When Nb2WReS8 (space group Amm2) is calculated with GFN1-xTB (tight binding), the D(E) averaged from about 0.4 eV below to about 0.4 eV above EF is 0.566 states/eV per atom. We ran rev-vdW-DF2 on ordered HgS₀.₅Te₀.₅ (space group R3m, rhombohedral) (remark: without LO-TO splitting) and found that its highest-frequency Γ mode without LO–TO splitting is 227 1/cm. When AsP₃ (space group R3m, rhombohedral) ((0001)-plane biaxial strain: -2.25%) is calculated with r2SCAN+D3(BJ) (remark: doubtful: the gap is so narrow that the bands may be crossed or inverted), the calculated direct gap Eg,dir is 1.482 eV. When MgNi₂Si₂ (space group Cmcm, orthorhombic) is calculated with DFT (r2SCAN), the formation energy per atom is -0.41 eV per atom. When MnC₁₈N₅H₁₆O₄ (space group P-1, triclinic) is calculated with DFT (r2SCAN), the highest spin moment of any atom is 3.638 μB. We ran hybrid DFT (HSE06) on Ag₄CuBr₅ (space group R3m, rhombohedral) and found that its calculated direct gap Eg,dir is 2.057 eV. When Ti₆C₃N₂ (space group C2/m, monoclinic) is calculated with DFT-PBEsol, the average volume per atom is 10.6 Å³ per atom. We ran MACE-MPA-0 (machine-learned potential) on Mn₄FePtNi₄ (space group P4mm, tetragonal) and found that its average volume per atom is 12.7 Å³ per atom. When SrZrTeO₆ (space group P312, trigonal) is calculated with DFT (LDA), the calculated direct gap Eg,dir is 2.862 eV. When pseudobrookite-type Al₂TiO₅ (under uniaxial strain of +1% in the [001] direction) is calculated with TASK, the hole effective mass (harmonic mean over directions) is 1.104 mₑ. When PbMn₂F₆ (space group P-31m, trigonal) (moments aligned ferromagnetically) is calculated with SCAN+rVV10, the formation energy per atom is -2.73 eV per atom. We ran PET-OMat-S+D3(BJ) (machine-learned potential) on Ti₂PtNiSi₂ (space group R3m, rhombohedral) and found that its lowest zone-center optical phonon frequency (negative if imaginary) is 124.7 1/cm. When C12H16Cl4N2O6Pt (space group P-1) is calculated with HSE06+D3(BJ), the calculated direct gap Eg,dir is 2.627 eV. We ran SevenNet-l3i5 (machine-learned potential) on In₅AlP₄As₂ (space group P3m1, trigonal) and found that its average volume per atom is 26.5 Å³ per atom. When CaY2GaO (space group P4/mmm) is calculated with DFT (LDA), the D(E) averaged from about 0.2 eV below to about 0.2 eV above EF is 0.370 states/eV per atom. When SrCaCu₄O₄ (space group I-4m2, tetragonal) is calculated with hybrid DFT (HSE06), the electron effective mass m* is 0.36 mₑ. We ran DFT-PBEsol on wurtzite-stannite Cu2ZnGeS4 (space group Pmn21) (-0.8% uniaxial strain along [010]) and found that its electron effective mass m* is 0.13 mₑ. We ran PBEsol+D3(BJ) on Rb₂BaCd₂S₄ (space group C2/m, monoclinic) and found that its calculated direct gap Eg,dir is 1.665 eV. We ran DFT (LDA) on zinc-blende InSb ((110)-plane biaxial strain: -0.8%) and found that its strain energy per atom is 1.191 meV per atom and its mean in-plane stress σ∥ (positive = tensile) is -0.690 GPa. We ran DFT-PBEsol on CsBrF₆ (space group R-3m, rhombohedral) (under uniaxial strain of +1.5% in the [0001] direction) and found that its strain energy per atom is 0.158 meV per atom and its uniaxial stress (tension positive) is 0.190 GPa. When Y₂Cu₄As₅ (space group I4/mmm, tetragonal) (under uniaxial strain of +0.8% in the [110] direction) is calculated with hybrid DFT (HSE06), the average volume per atom is 17.9 Å³ per atom. When Ba3PSb (space group Pmmn) is calculated with DD-r2SCANH, the lowest photon energy hν with α ≥ 10 μm⁻¹ is 2.137 eV, the R(589 nm) is 32.88 %, the RI at 589 nm is 3.631, the imaginary refractive index (589 nm) is 0.439, the RI at 193 nm is 1.305 and the imaginary refractive index (193 nm) is 1.778. We ran DFT-PBEsol on Ni₂CuSn (space group Ama2, orthorhombic) (pressure: 4 GPa) and found that its average volume per atom is 12.5 Å³ per atom. As measured, Ni2CuSn (Fm-3m) at ambient pressure has a volume of 13.05 Å³/atom (diffraction). When ordered Mg₀.₂₅Zn₀.₇₅Po (space group P-43m, cubic) is calculated with hybrid DFT (HSE06), the calculated electronic band gap is 0.71 eV. When TaNb₃As₂P₂ (space group Cm, monoclinic) is calculated with DFT (r2SCAN), the average volume per atom is 16.7 Å³ per atom. We ran revPBE0 on LuI₃O₉ (space group P2₁/c, monoclinic) (same cell size and shape as EuI₃O₉) and found that its calculated electronic band gap is 5.36 eV. We ran hybrid DFT (HSE06) on Rb2InBiI6 (space group Fm-3m) and found that its a is 12.60 Å, its density is 4.176 g cm⁻³ and its nearest-neighbor distance averaged over all atoms is 3.361 Å. When Cu₃Fe₂Co (space group Pm, monoclinic) is calculated with DFT-PBEsol, the average volume per atom is 11.2 Å³ per atom. We ran hybrid DFT (HSE06) on HfPd₂NiGe₂ (space group P-4m2, tetragonal) and found that its calculated electronic band gap is 0.00 eV. When TlHgBr₃ (space group Pm-3m, cubic) is calculated with optB88-vdW, the average volume per atom is 34.3 Å³ per atom. When C₃Si₅ (space group Pmm2, orthorhombic) is calculated with DFT-PBEsol, the formation energy per atom is 0.51 eV per atom. When MgAl2P2 (space group P63/mmc) is calculated with DFT-PBEsol, the average volume per atom is 19.3 Å³ per atom.